First-principles data

| compound | space group | case | measured | method | result |
|---|---|---|---|---|---|
| hexagonal gallium monosulfide | - | under uniaxial strain of -1.5% in the [11-20] direction | unstrained GaS (P63/mmc): smallest direct gap = 2.83 eV (single crystal, 298 K, peak position, possibly excitonic, reflection peak) | r2SCAN0 | computed smallest direct gap 3.923 eV |
| Cd4ZnSe5 | I-4 | -3.6% biaxial strain in the (001) plane, other dimensions held | - | SCAN0 | computed smallest direct gap 2.593 eV |
| C4H5N2O3P | P21/c | at 4 GPa | - | rVV10 | computed smallest direct gap 2.267 eV |
| GaIn4As2Sb3 | I-4m2 | - | - | HSE06 | computed smallest direct gap 0.207 eV |
| LaTiTaO6 | P-31c | - | - | HSE06 | computed smallest direct gap 5.322 eV |
| Ag2MgSnS4 | Ama2 | - | - | HSE06 | computed smallest direct gap 1.453 eV |
| ZnTe (zinc telluride) | - | +3.6% [110]/[001] shear strain | unstrained ZnTe (F-43m): band gap = 2.26 eV (298 K); unstrained ZnTe (zincblende, F-43m): hole mass = 0.65 m_e | HISS | computed smallest direct gap 2.513 eV; hole effective mass (harmonic mean over directions) 0.259 m_e; total energy per atom referenced to zero strain 4.050 meV per atom; stress in shear 1.281 GPa |
| 2H-ScCuO2 | P63/mmc | +4.5% shear strain between [11-20] and [1-100] | unstrained ScCuO2 (3-layer polytype, R-3m): optical gap = 3.88 eV (powder, UV-vis absorption spectra) | CAM-B3LYP | computed smallest direct gap 6.988 eV |